* TiTaInC (P6̄m2): DFT-PBEsol elastic stiffness constant C33 286.2 GPa, elastic stiffness constant C44 111.9 GPa, ν (Hill average) 0.236, longitudinal wave speed c_L in a polycrystal 5.594 km s⁻¹, transverse acoustic velocity v_T in polycrystalline form 3.290 km s⁻¹, Debye temperature Θ_D from the average sound velocity 441.5 K
* Zr₂Fe₂Sn (Cmmm): MACE-MPA-0 (machine-learned potential) volume 18.2 Å^3/atom
* ReB2-type RuB₂, +2% strain applied along the [0001] axis: DFT-HSE06 calculated energy band gap 0.00 eV [experiment: unstrained RuB2 (orthorhombic layered, puckered boron honeycomb, Pmmn): band gap = 0 eV (metallic, no gap)]
* gamma′-Ni3Al (Pm-3m), +0.8% biaxial strain in the (001) plane: MACE-MPA-0 (machine-learned potential) lowest ω_opt(Γ) (< 0 if imaginary) 175.5 cm^-1
* LiZrRuAs (F4̄3m): DFT-PBEsol incompressibility 156 GPa
* LiBaOH (P4/nmm): DFT-r2SCAN lowest ω_opt(Γ) (< 0 if imaginary) 78.95 cm^-1, average high-frequency dielectric constant 3.930, polarization-averaged long-wavelength refractive index 1.982, optical birefringence (extraordinary minus ordinary) 0.010
* WRh3 (Pm-3m): DFT-r2SCAN electron-phonon coupling parameter 0.446, electron mean free path (EMFP) at 300 K 6.465 nm
* In₂Ga₂AlAs₅ (R3m), same cell size and shape as In₂Ga₂AlP₅: AM05 calculated energy band gap 0.42 eV